With DFT (r2SCAN), we obtain for NaCa2AgBr6 (R3) a mean atomic volume of 30.4 A^3/atom. Calculations on ScAlN2 (R-3m) with DFT (PBEsol) yield a mean atomic volume of 9.7 A^3/atom. Calculations on BN (P-6m2) (-3% uniaxial strain parallel to [1-100]) with rVV10 yield a mean atomic volume of 8.9 A^3/atom. Measurements on unstrained BN (F-43m) find a volume of 5.91 Å³/atom (diffraction). With r2SCAN+D4, we obtain for alpha-B a mean atomic volume of 7.2 A^3/atom. In the lab, it shows a volume of 7.32 Å³/atom (diffraction). Calculations on InGa2AlO6 (R-3) (at 2.5 GPa) with DFT (r2SCAN) yield a mean atomic volume of 10.4 A^3/atom. With DFT (r2SCAN), we obtain for NiCN2 (P-6m2) a mean atomic volume of 9.9 A^3/atom. In experiments on NiCN2 (P63/mmc), the volume is 9.98 Å³/atom (293 K, diffraction). With DFT (r2SCAN), we obtain for Ti7MnGe4 (C2/m) a mean atomic volume of 15.5 A^3/atom. Calculations on TiCu2Al (Fm-3m) (+2% biaxial strain in the (110) plane) with r2SCAN-L yield a mean atomic volume of 13.8 A^3/atom. Experiment gives unstrained TiCu2Al (Fm-3m) a volume of 13.66 Å³/atom (diffraction). With rVV10, we obtain for α-Bi2SeO5 (+1.6% uniaxial strain parallel to [001]) a mean atomic volume of 16.5 A^3/atom. As measured, unstrained Bi2SeO5 (Aem2) has a volume of 15.91 Å³/atom (293 K, diffraction). Calculations on chalcopyrite CuBSe2 (I-42d) with rVV10 yield a mean atomic volume of 17.7 A^3/atom. With DFT (r2SCAN), we obtain for Lu3Ni2O6 (I4/mmm) a mean atomic volume of 11.4 A^3/atom. Calculations on YAuSSe (Cmm2) with MACE-MPA-0 (machine-learned potential) yield a mean atomic volume of 23.1 A^3/atom.